DFT results

| Formula | Symmetry | System | observed | Functional | Remark | Result |
|---|---|---|---|---|---|---|
| defect chalcopyrite HgGa2S4 | I-4 | - | band gap 2.84 eV (300 K, same data interpreted as direct gap, unpolarized, optical measurements) | HSE06@PBE | - | calculated widest gap near the Fermi level 2.621 eV; calculated gap between filled and empty levels 2.621 eV |
| ordered Sn$_{0.25}$Ge$_{0.75}$O$_2$ | C2/m | - | - | r2SCAN+rVV10 | - | calculated widest gap near the Fermi level 2.198 eV; calculated gap between filled and empty levels 2.198 eV |
| 2H-carborundum | P6$_3$mc | substitutional sulfur impurity at the carbon site, sublattice concentration 1/18 | undoped SiC (2H, P63mc): band gap 3.3 eV (298 K, indirect, approximate) | HSE06 hybrid DFT | - | calculated widest gap near the Fermi level 2.689 eV; calculated gap between filled and empty levels 0.000 eV |
| YGaO3 | C2/c | - | - | r2SCAN+rVV10 | - | calculated widest gap near the Fermi level 4.069 eV; calculated gap between filled and empty levels 4.069 eV |
| InScY$_2$N$_4$ | Pmm2 | substitutional phosphorus impurity at the nitrogen site (next to 3 In, 2 Sc and 1 Y), sublattice concentration 1/16 | - | DFT (PBEsol) | - | calculated widest gap near the Fermi level 0.348 eV; calculated gap between filled and empty levels 0.348 eV |
| alpha-Si3N4 | P31c | Cd substituting for Si (site 2 of 2), 1 in 12 | undoped Si3N4 (P31c): optical gap 5.6 eV (powder, diffuse reflectance edge) | DSH | doubtful: the moment doesn't fit the electron count, so bands are partly filled on this k-mesh | calculated widest gap near the Fermi level 4.284 eV; calculated gap between filled and empty levels 0.000 eV; net spin moment of the cell 1 μB; largest spin moment on one atom 0.295 μB |
| Al$_4$Ga$_3$P$_2$As$_5$ | I-4m2 | substitutional silicon impurity at the aluminum site (next to 2 As and 2 P), sublattice concentration 1/8 | - | r2SCAN meta-GGA | - | calculated widest gap near the Fermi level 1.219 eV; calculated gap between filled and empty levels 0.000 eV |
| ordered In$_{0.6}$Al$_{0.4}$N | I-4m2 | - | In0.6Al0.4N (alloy, P63mc): optical gap 2.3 eV (film, 298 K, apparent gap, high residual carrier concentration, optical transmittance) | r2SCANh | - | calculated widest gap near the Fermi level 1.689 eV; calculated gap between filled and empty levels 1.689 eV |
| FeAcNaH$_6$ | P3m1 | neutral hydrogen monovacancy (site 1 of 2), 27-site supercell | - | HSE06 hybrid DFT | - | calculated widest gap near the Fermi level 1.483 eV; calculated gap between filled and empty levels 1.483 eV; net spin moment of the cell 1 μB; largest spin moment on one atom 0.414 μB |
| In$_2$Sc$_3$Y$_3$N$_8$ | R-3m | - | - | HSE06 hybrid DFT | - | calculated widest gap near the Fermi level 1.520 eV; calculated gap between filled and empty levels 1.520 eV |
| barium metavanadate (BaV$_2$O$_6$) | C222 | substitutional sulfur impurity at the oxygen site (site 1 of 5), sublattice concentration 1/18 | - | DD-RSH-CAM | - | calculated widest gap near the Fermi level 4.422 eV; calculated gap between filled and empty levels 4.422 eV |
| Cd2Zn5S7 | Cm | Mg substituting for Cd (site 1 of 2), 1 in 4 | - | HSE06 hybrid DFT | - | calculated widest gap near the Fermi level 2.983 eV; calculated gap between filled and empty levels 2.983 eV |
| HfGeSiN4 | Cm | neutral Ge-on-Si antisite (3-fold site), 28-atom cell | - | HSE06 hybrid DFT | - | calculated widest gap near the Fermi level 2.468 eV; calculated gap between filled and empty levels 2.468 eV |
| Zn$_3$HgCd$_2$Se$_6$ | Cm | substitutional bismuth impurity at the selenium site (next to 1 Cd, 2 Hg and 1 Zn), sublattice concentration 1/18 | - | HSE06 hybrid DFT | - | calculated widest gap near the Fermi level 0.541 eV; calculated gap between filled and empty levels 0.000 eV |
| AlAgSe$_2$O$_8$ | C2/m | substitutional germanium impurity at the aluminum site, sublattice concentration 1/4 | - | HSE06 hybrid DFT | - | calculated widest gap near the Fermi level 2.835 eV; calculated gap between filled and empty levels 0.000 eV |
| IrCa$_4$O$_6$ | R-3c | - | ordered moment 0.42 μB (for Ir, 4 K, neutron powder diffraction) | HSE06 hybrid DFT | - | calculated widest gap near the Fermi level 2.706 eV; calculated gap between filled and empty levels 0.988 eV; largest spin moment on one atom 0.688 μB |
| RhZnScO$_4$ | Imma | neutral zinc monovacancy, 28-site supercell | - | HSE06 hybrid DFT | - | calculated widest gap near the Fermi level 1.749 eV; calculated gap between filled and empty levels 0.000 eV; net spin moment of the cell 2 μB; largest spin moment on one atom 0.303 μB |
| VZnLa$_2$O$_6$ | R-3 | - | - | SCAN+rVV10 | - | calculated widest gap near the Fermi level 1.503 eV; calculated gap between filled and empty levels 0.750 eV |
| H$_4$CuBO$_4$Cl | P4/n | substitutional aluminum impurity at the boron site, sublattice concentration 1/4 | - | B1WC | doubtful | calculated widest gap near the Fermi level 2.751 eV |
| Al$_5$Ga$_2$As$_7$ | R3m | - | - | evGW0@PBEsol | - | calculated widest gap near the Fermi level 1.639 eV; calculated gap between filled and empty levels 1.639 eV |
| Sr2SnO4 | Cmce | - | optical gap 4.6 eV (roughly, at an unstated temperature, by optical absorption) | DD-PBE0 | - | calculated widest gap near the Fermi level 5.640 eV; calculated gap between filled and empty levels 5.640 eV |
| Al$_2$Ga$_2$ZnMgO$_8$ | Imm2 | neutral oxygen monovacancy (next to 1 Al, 2 Ga and 1 Mg), 28-site supercell | - | DFT (PBEsol) | - | calculated widest gap near the Fermi level 1.979 eV; calculated gap between filled and empty levels 1.979 eV |
| ZrSe$_2$Cl$_2$ | - | 2D slab | - | HISS | - | calculated widest gap near the Fermi level 2.725 eV; calculated gap between filled and empty levels 2.725 eV |
| NbScSr$_2$O$_6$ | P2$_1$/c | substitutional sulfur impurity at the oxygen site (site 2 of 3), sublattice concentration 1/24 | - | DD-RSH-CAM | doubtful: the cell may not be fully relaxed | calculated widest gap near the Fermi level 4.951 eV; calculated gap between filled and empty levels 4.951 eV |